Within r2SCAN, BaMg₂As₂O₈ in R3̄ is found to have a lattice constant a of 5.004 Å and a lattice parameter c of 23.41 Å. Neutral H at an interstitial site in MgCd₂ZnSe₄ in Pm (32-atom cell, from the pure elements) was studied in HSE06, where its E_f equals 1.9 eV. SrSc₂In₃ in P4/mmm was studied in r2SCAN+SOC, where its DOS near EF (about ±0.4 eV) equals 0.652 states/eV per atom. In the lab, MgSe (Fm-3m) shows a bulk modulus of 62.8 GPa (powder, energy-dispersive X-ray diffraction under pressure). Within HSE06, MgSe in I-43m is found to have a bulk modulus B of 36 GPa. Within PBEsol, Pd₂Au₂Ag₃ in C2/m is found to have a bulk modulus B of 157 GPa. Within HSE06, the (001) surface of Pt5NiCu6 in Immm (17.1 Å film) is found to have a vacuum work function of 5.2 eV. Neutral F at an interstitial site in Ca₂CrPO₇ in Cm (33-atom cell) was studied in WC, where its computed widest gap in the density of states around EF equals 1.716 eV and its computed HOMO-LUMO gap equals 0.000 eV. F on the O site (4-fold site) in RbScSe₂O₆ in P6₃mc (1 in 24) was studied in HSE06, where its lattice constant a equals 5.636 Å, its lattice parameter c equals 12.67 Å, its mean shortest interatomic distance from the doping site equals 1.964 Å and its relative change in volume per atom equals 0.587 %. Mg2ZnBN3 in I4/mmm was studied in HSE06 (remark: doubtful: it includes the strain energy of another functional's geometry), where its energy of mixing ΔE_mix (reference states: Mg₃BN₃ and Zn₃BN₃, both in space group P4/mmm) equals -16.22 meV atom⁻¹. Within HSE06, N on the B site (next to 4 Ru) in Ca₂Ru₃CoB₄ in P4̄m2 (1 in 16) is found to have a DOS near EF (about ±0.4 eV) of 0.232 states/eV per atom. Ag5Sn in Cmmm was studied in r2SCAN+D3(BJ), where its DOS near EF (about ±0.2 eV) equals 0.281 states/eV per atom. Within r2SCAN, NiCu3Al4 in Cmmm is found to have a DOS near EF (about ±0.4 eV) of 0.181 states/eV per atom.